MoRu3Si2 in P4/mmm, tetragonal / PBEsol+SOC / DOS near E_F (about ±0.2 eV): 0.435 states/eV per atom
SnCl3Br in Pmn21, orthorhombic, at 1 GPa / DFT-LDA / reciprocal of the direction-averaged inverse hole effective mass: 1.777 m0
MnPt2Ga in Fm-3m, cubic / r2SCAN meta-GGA (remark: doubtful: the cell is unstable against strain in DFT) / elastic tensor component C11: 140.1 GPa / elastic tensor component C12: 212.5 GPa / elastic tensor component C44: 72.21 GPa
Zr5CdPb3 in P63/mcm, -0.5% biaxial strain in the (0001) plane / r2SCAN meta-GGA / mean atomic volume: 23 Å3/atom
Co2NiMoO6 in R3 / GGA-PBEsol / total magnetic moment per atom: 0.4 μB/atom
MgHg5Te6 in P3m1, trigonal, +0.5% uniaxial strain along [11-20] / SevenNet-l3i5 (machine-learned potential) / total energy per atom referenced to zero strain: 0.085 meV atom⁻¹ / uniaxial normal stress (compression negative): 0.147 GPa
Ti3Mo5 in P4/mmm / GGA-PBEsol / elastic tensor component C33: 314.0 GPa / elastic tensor component C44: 48.03 GPa / ν (Hill average): 0.354 / v_L (polycrystal): 5.861 km s⁻¹ / speed of sound (shear waves, polycrystal): 2.787 km s⁻¹ / θ_D^el: 376.0 K
Pd4Au5 in C2/m / PET-MAD-S 1.6 (machine-learned potential) / bulk modulus K: 134 GPa
Mg3Pd4Ga2 in P-3m1, trigonal, +1.2% biaxial strain in the (0001) plane / HSE06 hybrid DFT / calculated E_gap: 0.0 eV
paramontroseite VO2 / r2SCAN meta-GGA / mean atomic volume: 11 Å3/atom; vs experiment: volume 11.21 Å³/atom (diffraction)
In3P2As in Immm, orthorhombic / r2SCAN meta-GGA / mean atomic volume: 22 Å3/atom
SrSnO3 in P4/mbm / r2SCAN meta-GGA / mean atomic volume: 13 Å3/atom; vs experiment: SrSnO3 (Pnma): volume 13.13 Å³/atom (diffraction)
SrPbZnSb2 in Cmc21, orthorhombic, on the lattice of SrSnZnSb2 / GGA-PBEsol / power reflection coefficient at 589 nm: 58.39 % / refractive index n (λ = 589 nm): 4.456 / extinction coefficient κ (λ = 589 nm): 3.615 / refractive index n (λ = 193 nm): 0.607 / extinction coefficient κ (λ = 193 nm): 2.088
Ba2ZnAl in Imm2, -0.75% biaxial strain in the (100) plane / GGA-PBEsol / mean atomic volume: 30 Å3/atom
VNi3Si2 in P-6m2, hexagonal / r2SCAN meta-GGA / ρ: 6.826 g/cc / ⟨d_NN⟩: 2.366 Å / lattice parameter a: 4.035 Å / c: 4.886 Å / ⟨d⟩ from the V site to its 11 NNs: 2.514 Å
Ga2Te3, sheet, on the lattice of Sb2Te3 / GGA-PBEsol / WF: 4.8 eV
C26H8F4N4S2 in P21/c, monoclinic, at 1.5 GPa / DFT-LDA (remark: doubtful: the gap is so narrow that the bands may be inverted) / average electron effective mass: 1.77 m0
Hg2Zn3Se3Te2 in Cm, monoclinic / HSE06 hybrid DFT / lattice parameter a: 14.23 Å / lattice constant b: 4.274 Å / c: 10.48 Å / ρ: 6.519 g/cc / ⟨d_NN⟩: 2.552 Å / angle between the a and c axes of the conventional cell: 119.4 degrees
Cd2HgZn2Te5 in R3m, rhombohedral / GGA-PBEsol / E_f: -0.3 eV per atom
TaCo2Al in Fm-3m, cubic, +1% biaxial strain in the (001) plane / PET-OMat-S (machine-learned potential) / total energy per atom referenced to zero strain: 2.577 meV atom⁻¹ / avg. in-plane stress (+ = tension): 3.237 GPa
Cr2TaZrC4 in P2/m, monoclinic / r2SCAN+rVV10 (remark: not the ground state) / E_f: -0.4 eV per atom
SrCaO4 in C2/m / PBEsol+D3(BJ) (remark: doubtful) / average electron effective mass: 0.74 m0
Co7Sn in Fm-3m / GGA-PBEsol / total magnetic moment per atom: 1.2 μB/atom
Sr3PbHf2O9 in P-3m1, trigonal / GGA-PBEsol / mean atomic volume: 14 Å3/atom